DFT results

tetragonal TiZn2Al (P4/mmm) by DFT (r2SCAN) => ρ 5.79 g cm⁻³, E_compound − E_competing phases -13 meV atom⁻¹, cohesive energy per atom 3.16 eV/atom, Fermi-level density of states 0.35 per eV per atom
Ta2O5 (Pmmn) by hybrid DFT (HSE06) => theoretical minimum vertical gap between the valence and conduction bands 4.52 eV; vs experiment: Ta2O5 (Amm2): band gap = 4.0 eV (powder, diffuse reflectance)
rhombohedral LiSbTeO6 (R3), temperature: 600, bands: hse06, carriers: electrons, doping: 19 by strained cells' levels (r2SCAN, without spin-orbit coupling) => conduction-band deformation potential 6.9 eV
kesterite Cu2BeSnS4 by hybrid DFT (HSE06) => cell volume per atom 18.6 Å3/atom
Ca2Sb2O7 (Imma) by DFT (r2SCAN) => cell volume per atom 12.7 Å3/atom; vs experiment: Ca2Sb2O7 (Fd-3m): volume = 12.27 Å³/atom (diffraction)
orthorhombic Tb2TeS2 (Pnma) by hybrid DFT (HSE06) (remark: 4f levels left out) => theoretical band-gap energy 0.68 eV
spinel Sn3N4, temperature: 300, mass of: Sn, mass: 28.1 by Boltzmann equation in the hybrid HSE06, with Sn's mass set to 28.1 => average lattice thermal conductivity at 300 K from the Boltzmann transport equation (HSE06, mass of one element changed) 68.88 W m⁻¹ K⁻¹, largest eigenvalue of the κl tensor at 300 K (Peierls–Boltzmann equation, HSE06, mass of one species rescaled) 68.88 W m⁻¹ K⁻¹, smallest principal value of the HSE06 BTE lattice thermal conductivity tensor at 300 K with the mass of one element artificially altered 68.88 W m⁻¹ K⁻¹, ratio of maximum to minimum directional lattice thermal conductivity at 300 K from the Boltzmann transport equation with HSE06 and a modified atomic mass for one element 1.00, isotopically pure κ_lat at 300 K (orientational average, phonon BTE, HSE06, mass substitution on one element) 71.16 W m⁻¹ K⁻¹, mean relative phonon linewidth at 300 K (BTE, HSE06, one element's mass changed) 0.41 %
tetragonal Ba3GeO5 (I4/mcm) by MPB, on r2SCAN with the gap of HSE06 => shortest anomalous-dispersion wavelength λ_min of a waveguide 614 nm